DFT (PBEsol) run on palmierite-type strontium orthovanadate, Sc dopant on a Sr site (6-fold site), 1 out of 12 finished: substitutional energy = 1.67 eV
HISS run on MnCoO4 in C2/m, sheet, 1 layer finished: calculated band gap Eg = 3.58 eV
HSE06 hybrid DFT run on Lu2 O7 Zr2(110) surface in C2/m, no. 12, film 5.4 angstroms in thickness finished: calculated minimum direct energy gap = 4.836 eV
r2SCAN meta-GGA run on O8 Si1 Sn6 in I4̄m2, no. 119, Zn dopant on a Sn site, 1 out of 12 finished: substitutional energy = 0.51 eV
DFT (PBEsol) run on Bi2 Ge2 Te5 in P1, no. 1, neutral Te vacancy (site 6 of 10), 36 atoms per supercell finished: mean outward displacement of first-shell atoms from the defect site = -0.094 Å, maximum host-atom displacement = 1.125 Å
DFT (PBEsol) run on hexagonal BaFeO₃, Ag dopant on a Fe site (site 1 of 2), 1 out of 6 finished: average DOS within approximately ±0.4 eV of the Fermi level = 0.230 states/eV per atom, spin polarisation in the vicinity of the Fermi level = -5.90 %, total spin moment per cell = 16.4 μB, largest atomic spin magnetic moment = 3.497 μB
vdW-DF3-opt2 run on InGaN2, (100) film, about 8 Å thick ({11-20} on the underlying hexagonal axes) finished: electron affinity (EA) = 5.08 eV
HSE03 run on Co1 Ni2 Si10 Ti2 in R3̄m, no. 166, neutral Ni vacancy, 45 atoms per supercell finished: average DOS within approximately ±0.4 eV of the Fermi level = 0.254 states/eV per atom
HSE06 hybrid DFT run on Cd1 Cl6 Cs1 Tl1(112̄0) surface in P312, no. 149, film 10.2 angstroms in thickness finished: γ_surf = 0.12 J/m²
DFT (PBEsol) run on HP2-silicon disulfide, Ru dopant on a Si site (site 1 of 3), 1 out of 12 finished: calculated largest energy gap near the Fermi level = 0.608 eV, calculated energy separation between the highest filled and lowest empty states = 0.608 eV
DFT-LDA run on CuBS2 in I-42d finished: calculated band gap Eg = 1.62 eV [measured: band gap = 3.61 eV (powder, UV-Vis diffuse reflectance)]
r2SCAN meta-GGA run on Au1 Cu1 In6 La2 in Amm2, no. 38 finished: heat of formation = -0.55 eV/atom
r2SCAN meta-GGA run on Ag2 Ga1 Zn8(100) surface in C2/m, no. 12, film 6.7 angstroms in thickness finished: average DOS within approximately ±0.2 eV of the Fermi level = 0.257 states/eV per atom
r2SCAN meta-GGA run on In2Al2As3Sb in Pmm2 finished: a-axis length = 4.233 Å, cell length b = 4.257 Å, lattice parameter c = 12.01 Å
HSE06 hybrid DFT run on D022 TiAl3 in I4/mmm, In substituting for Ti, 1 in 16 finished: average DOS within approximately ±0.4 eV of the Fermi level = 0.341 states/eV per atom
SOGGA run on Ag3 Al2 Sr1 in P6/mmm, no. 191 (remark: doubtful: it includes the strain energy of another functional's geometry) finished: heat of formation = -0.23 eV/atom
DFT (PBEsol) run on Bi2 O6 U1 in P3̄m1, no. 164 finished: mean atomic volume = 13.7 Å³ per atom
rev-vdW-DF2 run on Ca2ZnNAs in P4/mmm, Sb substituting for As, 1 in 6 (remark: doubtful: it includes the strain energy of another functional's geometry) finished: substitutional energy = 0.37 eV
PBEsol+D3 run on Hg2 Te3 Zn1 in Cmc2₁, no. 36 (remark: doubtful: it includes the strain energy of another functional's geometry) finished: ΔE_mix vs. P63mc ZnTe and P63mc HgTe = -7.639 meV/atom
r²SCAN+SOC run on Hf1 Mo1 N3 Zr1 in P6₃mc, no. 186, neutral antisite Zr on the Mo sublattice, 48-atom supercell, elemental reference states (remark: doubtful: it includes the strain energy of another functional's geometry) finished: formation enthalpy = -4.52 eV
PBEsol+DMFT run on La1 Pd1 Rh1 Si2(100) surface in I4̄m2, no. 119, film 4.1 angstroms in thickness finished: largest screened d-shell local moment in the paramagnetic phase = 0.052 μB, maximum instantaneous local moment of a d shell = 1.153 μB, QP mass enhancement = 1.019
r2SCAN meta-GGA run on Cs2LaAgI6 in P-3m1 finished: effective mass of electrons = 0.71 m_0
MACE-MPA-0 (machine-learned potential) run on Cu1 In1 Sn1 in P4₂/mmc, no. 131 finished: bulk modulus B0 = 57 GPa
HSE06@PBE run on TlF (thallium(I) fluoride) in Pbcm, no. 57, sheet, 2 layers thick finished: calculated minimum direct energy gap = 4.154 eV
vdW-DF run on Ag1 Au1 Sn2(001) surface in P2₁/m, no. 11, film 7.0 angstroms in thickness (remark: doubtful: it includes the strain energy of another functional's geometry) finished: γ_surf = 0.51 J/m²
OFR2 run on C2 Hf1 N2 Zr3 in Pmm2, no. 25, Mo dopant on a Zr site (site 3 of 3), 1 out of 12 finished: average DOS within approximately ±0.4 eV of the Fermi level = 0.265 states/eV per atom
BEEF-vdW run on Al2 Mg2 Zn3, (010) film, with a thickness of about 10 Å, orientation given in the ordered crystal's own axes finished: average DOS within approximately ±0.2 eV of the Fermi level = 0.424 states/eV per atom
HSE06 hybrid DFT run on Ba2AuN in R-3m finished: calculated band gap Eg = 1.20 eV
DFT-LDA run on SrCoNiP2 in I-4m2 finished: net spin moment = 0.00 μB/atom
DFT (PBEsol) run on Mo1 N2 Nb1 in P6̄m2, no. 187, neutral N vacancy, 36-atom supercell, elemental reference states finished: formation enthalpy = 2.09 eV
WC run on Ag2 Ba1 Zn2 in I4/mmm, no. 139 finished: average DOS within approximately ±0.2 eV of the Fermi level = 0.434 states/eV per atom
WC run on VGe₂ (vanadium digermanide) in I4/mmm, no. 139, (100) face, film 9.7 angstroms in thickness finished: workfunction = 4.60 eV